DFT results

## K3BS3 [P21/c]
r2SCAN+rVV10 results
volume: 25 Å³ per atom
experiment: volume 25.76 Å³/atom (diffraction)

## BaMg8Cd3S12 [P1]
r2SCANh results
volume: 24 Å³ per atom

## triclinic MnGa7Si8O28 [P1]
DFT-r2SCAN results
volume: 11 Å³ per atom

## orthorhombic germanium monosulfide [Pnma], no spin
r2SCAN+rVV10 results
volume: 21 Å³ per atom
experiment: GeS (Pnma): volume 20.54 Å³/atom (diffraction)

## orthorhombic Y2AlSi2 [Immm]
DFT-r2SCAN results
volume: 20 Å³ per atom
experiment: volume 20.17 Å³/atom (diffraction)

## rhombohedral TbOBr [R-3m]
rev-vdW-DF2 results
volume: 21 Å³ per atom

## Ba2CoF6 [I4/mmm]
r2SCAN+U results
volume: 15 Å³ per atom

## tetragonal Sc2GeS [I41/amd]
DFT-r2SCAN results
volume: 19 Å³ per atom

## tetragonal cerium(IV) germanate [I41/a]
DFT-HSE06 results
volume: 12 Å³ per atom

## orthorhombic FeAs3O6 [Cmc21]
r2SCAN+U results
volume: 16 Å³ per atom

## orthorhombic Ca2Ag3 [Cmce]
DFT-r2SCAN results
volume: 25 Å³ per atom

## hexagonal Hf3SiN2 [P63/mmc]
DFT-r2SCAN results
volume: 14 Å³ per atom